First-principles data

SrLaAg2Sn2 (space group P-3m1)
functional: r2SCAN+SOC
V/N: 27.8 Å3/atom

SnIn₄Se₇ (space group P3̄m1)
functional: r2SCAN+rVV10
V/N: 25.7 Å3/atom

Cu₄Ge₂SeSTe₄ (space group Cm)
functional: r2SCAN
V/N: 24.4 Å3/atom

SnSi₇ (space group Pmm2)
functional: r2SCAN
V/N: 21.7 Å3/atom

KInO₂ (space group P3̄m1)
functional: SevenNet-0 (machine-learned potential)
V/N: 15.2 Å3/atom

AlO (space group Imm2)
functional: MACE-MPA-0 (machine-learned potential)
V/N: 14.5 Å3/atom

Ba₂V₂Se₂OF₂ (space group I4/mmm)
functional: r2SCAN+D3(BJ)
remark: not the ground state
V/N: 19.1 Å3/atom

Sr2In2O5 (space group C2/m)
functional: r2SCAN
V/N: 14.8 Å3/atom
experiment: Sr2In2O5 (Ima2): volume = 15.46 Å³/atom (diffraction)

Hf₂IrNi₃ (space group R3̄m)
functional: PBEsol
V/N: 14.1 Å3/atom

ZnS (space group P6₃mc)
functional: HSE06
V/N: 20.0 Å3/atom
experiment: volume = 19.78 Å³/atom (16-layer polytype, diffraction)

LaPtSbO6 (space group P312), -1.6% biaxial strain in the (0001) plane
functional: r2SCAN
V/N: 13.8 Å3/atom

KLu₂FeS₆ (space group R3̄)
functional: HSE06
V/N: 25.6 Å3/atom

Fe3InSn2 (space group P6/mmm)
functional: optPBE-vdW
remark: not the ground state
V/N: 18.3 Å3/atom

AlSbO₄ (space group I4̄)
functional: MACE-MPA-0 (machine-learned potential)
V/N: 19.5 Å3/atom

BeHgZn2S4 (space group R3m), +0.75% uniaxial strain along [1-100]
functional: r2SCAN
V/N: 19.7 Å3/atom

NaSrBi (space group F4̄3m)
functional: PET-MAD-S 1.6 (machine-learned potential)
V/N: 39.0 Å3/atom